DFT results

[PET-MAD-S 1.6 (machine-learned potential)] ordered Sn0.5Ge0.5Se (R-3m): minimum optical phonon frequency ω_min at the Γ point (imaginary modes negative) = -77.10 cm⁻¹
[PBE] ordered NiS0.5Se0.5 (P-6m2) (remark: without LO-TO splitting): ω_max(Γ) = 224 cm⁻¹
[PBE] cubic K3Sb, under 1 GPa pressure (remark: without LO-TO splitting): ω_max(Γ) = 120 cm⁻¹
[PBEsol] delafossite GaCuO2 (R-3m) (remark: without LO-TO splitting): ω_max(Γ) = 705 cm⁻¹; vs measured: highest zone-centre phonon = 729 cm⁻¹ (rhombohedral delafossite, Raman spectroscopy)
[rSCAN] Li2NiZrS4 (P2/m) (remark: doubtful: it includes the strain energy of another functional's geometry): formation energy = -1.30 eV atom⁻¹
[PET-OMat-S (machine-learned potential)] WHfO5 (C2/m), Cm atomic arrangement with 71% mixed pairs: volume = 14.6 Å^3/atom
[PBEsol] Zn2Cd3MgO6 (P3m1): unit-cell parameter a = 3.402 Å, lattice parameter c = 16.75 Å, theoretical density = 5.819 g cm⁻³, mean nearest-neighbour distance = 2.048 Å
[PBE] FeSi-type CrSi, +3% biaxial strain parallel to (001), zero out-of-plane strain: density of states within about 0.2 eV of the Fermi energy = 1.164 states/eV per atom
[PBE] ordered Ca0.25Ba0.75O2 (R-3): theoretical energy gap = 2.30 eV
[vdW-DF-cx] ReVS3Te (P3m1): net magnetic moment μ = 0.10 Bohr magnetons per atom
[vdW-DF-C09] ordered Zr0.25Ti0.75O2 (Cm), (010) in-plane biaxial strain of +3%: conduction-band effective mass = 0.79 m_0
[PBE] RuBaO2Se (P4/mmm), under 15 GPa pressure (remark: doubtful): largest atomic spin magnetic moment = 1.019 μ_B
[PBEsol] ordered Ge0.5Si0.5O2 (Cmmm), ε_[100] = +1.2%, uniaxial (remark: without LO-TO splitting): ω_max(Γ) = 861 cm⁻¹
[PBEsol] Cd3STe2 (P-3m1) (remark: doubtful: it includes the strain energy of another functional's geometry): formation energy = -0.29 eV atom⁻¹
[PBEsol] HfZrWC (P-6m2), -3% uniaxial strain along [0001]: volume = 15.8 Å^3/atom
[PBEsol] Sn2In3 (Fmmm), (001) in-plane biaxial strain of +1.6%: unit-cell parameter a = 4.450 Å, unit-cell parameter b = 4.856 Å, lattice parameter c = 24.22 Å, theoretical density = 7.384 g cm⁻³, mean nearest-neighbour distance = 3.280 Å, smallest first-neighbour distance of tin = 3.277 Å
[HSE06] ordered Hf0.5Ti0.5O2 (P-4m2): theoretical smallest direct gap = 4.003 eV
[PBE+D3(BJ)] NbWS2Se2 (P3m1) (remark: doubtful): density of states within about 0.4 eV of the Fermi energy = 0.381 states/eV per atom
[PBE] MoSe2, atomically thin sheet, +2% in-plane uniaxial strain perpendicular to the shortest lattice vector (remark: without LO-TO splitting): ω_max(Γ) = 339 cm⁻¹
[PBEsol] rhombohedral In2O3, (0001) in-plane biaxial strain of +3%: conduction-band effective mass = 0.12 m_0; vs measured: unstrained In2O3 (cubic, Ia-3): electron mass = 0.3 m_e
[HSE06@PBE] NbLiO3 (C2/m), ε_[010] = -1.6%, uniaxial: theoretical energy gap = 5.54 eV; vs measured: unstrained NbLiO3 (R3c): optical gap = 3.8 eV (single crystal, approximate, absorption edge at 330 nm)
[mBJ] GeSi4 (R3m), +1% biaxial strain in the (10-10) plane: theoretical smallest direct gap = 1.865 eV
[MACE-MPA-0 (machine-learned potential)] ordered In0.5GaAl0.5O3 (R3): volume = 10.4 Å^3/atom
[PBE] fluorite-type In2Pt: density of states within about 0.2 eV of the Fermi energy = 0.396 states/eV per atom, average Fermi velocity = 10.98 10⁵ m/s, modulus of rigidity (Hill average) = 27.84 GPa, Hill-averaged Young's modulus = 75.91 GPa, elastic tensor component C11 = 126.6 GPa, elastic tensor component C12 = 75.37 GPa
[PBEsol] NaAgClBr (R3m): volume = 22.8 Å^3/atom
[PBE] MgSnO2, atomically thin sheet, uniaxial strain of -3% parallel to the shortest primitive vector: mean nearest-neighbour distance = 2.052 Å, thickness t measured between outermost atomic centres = 1.495 Å, smallest first-neighbour distance of tin = 2.256 Å, largest Sn–ligand distance in the first coordination shell = 2.259 Å, lateral strain ε_lat (in-plane) = 2.006 %
[MACE-MPA-0 (machine-learned potential)] ZnCdSn2O6 (R3): modulus of rigidity (Hill average) = 35.56 GPa, Hill-averaged Young's modulus = 97.70 GPa, elastic tensor component C11 = 248.1 GPa, elastic tensor component C12 = 124.5 GPa, elastic tensor component C13 = 74.88 GPa, elastic tensor component C33 = 162.1 GPa
[PBE] ZrTiO4 (P21212), -1% biaxial strain in the (010) plane: total (electronic + ionic) dielectric constant = 96.3; vs measured: unstrained ZrTiO4 (alpha-PbO2 type, Pbcn): static permittivity = 42.4 (ceramic, at 8.3 GHz)
[PET-MAD-S 1.6 (machine-learned potential)] half-Heusler HfNiSn (F-43m), -4.5% uniaxial strain along [111]: minimum optical phonon frequency ω_min at the Γ point (imaginary modes negative) = 175.3 cm⁻¹
[LDA] FeNbSb (F-43m): theoretical energy gap = 0.50 eV; vs measured: band gap = 0.51 eV (at an unstated temperature, from high-temperature transport measurements)
[PW91] Nb2TiRe (P2/m): density of states within about 0.2 eV of the Fermi energy = 1.061 states/eV per atom
[HSE06@PBE] Mg2SnSiN4 (I-4), -1.6% uniaxial strain along [001]: theoretical energy gap = 3.22 eV